First-principles data

compound; space group; system; method; remark; result; experimental value
CaPbTi2O6; P4mm; neutral lead antisite on the calcium site, pure-element reservoirs, 40-atom supercell; PET-OMat-S (machine-learned potential); doubtful: it relaxed to a cell whose proportions differ from the given one's by over 8%; formation enthalpy 3.73 eV; -
Au3Cd; Pm-3m; -; DFT-PBE; -; unit-cell edge length a 4.200 Å; -
PbCdTe2; R3m; freestanding sheet, 1-layer-thick film; HSE06@PBE; -; theoretical electronic band gap 1.64 eV; -
(11-20)-oriented Pb2SSe surface; P3m1; film 7.6 angstroms in thickness; SCAN; -; theoretical electronic band gap 1.69 eV; bulk PbS0.5Se0.5 (alloy, Fm-3m): band gap 0.33 eV (300 K)
GaAl4As5; I-4; neutral As vacancy (next to 3 Al and 1 Ga), 30-atom cell, from the pure elements; SCAN; doubtful: it includes the strain energy of another functional's geometry; formation enthalpy 4.40 eV; -
HfMoN2; P-6m2; -; DFT-PBEsol; -; formation energy from the elements -1.06 eV atom⁻¹; -
Ca3LaSn2; P-3m1; -; DFT-PBE; -; formation energy from the elements -0.61 eV atom⁻¹; -
PtNiGeSi; Pmm2; -; PET-OMat-S (machine-learned potential); without LO-TO splitting; top zone-centre optical mode 373 cm-1; -
(001)-oriented Ta2NbSi6 surface; C222; film 6.6 angstroms in thickness; DFT-PBEsol; -; "average distance from each atom to its closest neighbor 2.592 Å; separation of the film's two opposite outermost atomic planes 4.511 Å; shortest interatomic distance 2.544 Å"; -
Se; Pbam; sulfur substitutional, site fraction 1/32; DFT-PBE; doubtful; density of states within about 0.4 eV of the Fermi energy 0.436 states/eV per atom; -
(110)-oriented zinc-blende InSb surface; -; film 11.5 angstroms in thickness; r2SCAN+rVV10; -; conduction band minimum below the vacuum level 3.94 eV; electron affinity 4.59 eV (single crystal, (110) face, photoelectric threshold minus gap)
zinc-blende GeC; F-43m; arsenic substitutional on carbon, site fraction 1/16; PBE0; doubtful; "M_tot per cell 0.250 μ_B; maximum spin magnetic moment on a single atom 0.005 μ_B"; -
CdAl; R-3m; (10-10) surface, 5.1 Å film; DFT-PBEsol; -; workfunction 4.04 eV; -
Au2S; Pn-3m; neutral S interstitial, 24-atom cell; DFT-PBE; -; largest atomic shift in the host crystal 0.547 Å; -
beta-Si3N4; P6_3/m; indium substitutional on silicon, site fraction 1/12; DFT-PBE; doubtful: the moment doesn't fit the electron count, so bands are partly filled on this k-mesh; "M_tot per cell 0.669 μ_B; maximum spin magnetic moment on a single atom 0.203 μ_B"; -
(100)-oriented Ti2Mo2CN3 surface; Imm2; film 7.2 angstroms in thickness; DFT-PBEsol; -; "average distance from each atom to its closest neighbor 2.049 Å; separation of the film's two opposite outermost atomic planes 5.660 Å; shortest interatomic distance 1.963 Å"; -